First-principles data

We ran PET-MAD-S 1.6 (machine-learned potential) on ordered NaSr$_{0.5}$Ca$_{0.5}$Sb (space group No. 115) (superlattice period 4 + 4) and found that its volume is 34.9 Å³/atom.

When ZrSnGe2O8 (space group Cmmm) (1 + 1 superlattice) is calculated with HSE06, the volume is 10.8 Å³/atom.

Experiment gives AgBr (Fm-3m) a volume of 24.07 Å³/atom (diffraction). When rock-salt AgBr (space group No. 225) is calculated with PBEsol, the volume is 22.8 Å³/atom.

We ran HSE06 on CsPbAs (space group No. 160) and found that its volume is 38.2 Å³/atom.

We ran r2SCAN+D3(BJ) on NbSeS (space group No. 160) (superlattice period 4 + 4) and found that its volume is 20.7 Å³/atom.

We ran HSE12s on Au$_4$CuIn (space group No. 65) and found that its volume is 17.4 Å³/atom.

When Sc$_2$NiRuGa$_2$ (space group No. 51) (superlattice period 1 + 1) is calculated with SevenNet-l3i5 (machine-learned potential), the volume is 16.3 Å³/atom.

When SnSeS (space group No. 156) (superlattice period 4 + 4) is calculated with rev-vdW-DF2, the volume is 24.7 Å³/atom.